DFT results

DFT-LDA predicts that F6 Hf1 Mn1 (R-3, No. 148) (remark: doubtful: it includes the strain energy of another functional's geometry) has a formation energy from the elements of -3.36 eV atom⁻¹.
vdW-DF3-opt1 gives ordered Ga₂Se₂.₅S₀.₅ (Cm, No. 8) a formation energy from the elements of -0.52 eV atom⁻¹.
EAM (force field) predicts that Au5 Ni1 (Cmmm, No. 65) has a G_H of 34.37 GPa, a Hill-averaged Young's modulus of 96.50 GPa, a Poisson's ratio (Hill) of 0.404, an aggregate compressional wave velocity V_P of 3.442 km/s, a polycrystalline shear wave velocity of 1.383 km/s and a Debye characteristic temperature from elastic data of 184.8 K.
PET-OMAD-S (machine-learned potential) gives Al3 In4 P6 Sb1 (Cm, No. 8) (shear strain of +1.5% between the [001] and [010] directions) (remark: without LO-TO splitting) a highest optical phonon frequency at Γ of 422 1/cm.
PET-OMat-S (machine-learned potential) gives Cd1 Cu2 S2 Se2 Ti1 (Fmm2, No. 42) a G_H of 17.34 GPa, a Hill-averaged Young's modulus of 47.78 GPa, a Poisson's ratio (Hill) of 0.378, an aggregate compressional wave velocity V_P of 4.298 km/s, a polycrystalline shear wave velocity of 1.904 km/s and a Debye characteristic temperature from elastic data of 227.9 K.
HSE06 hybrid DFT gives Heusler ScCu2In (Fm-3m) (-2% biaxial strain in the (001) plane) an average volume per atom of 16.2 Å³ per atom. As measured, unstrained ScCu2In (Fm-3m) has a volume of 16.09 Å³/atom (diffraction).
r2SCAN meta-GGA gives Rh1 Sr2 (Fm-3m, No. 225) a density of electronic states g(E) within roughly 0.2 eV on either side of the Fermi level of 0.949 states/eV per atom and a ⟨v_F⟩ of 3.343 10⁵ m/s.
DFT (PBEsol) predicts that KO2Cl (C2/c) has a ⟨d_NN⟩ (K site, 6-fold coordination) of 2.756 angstrom.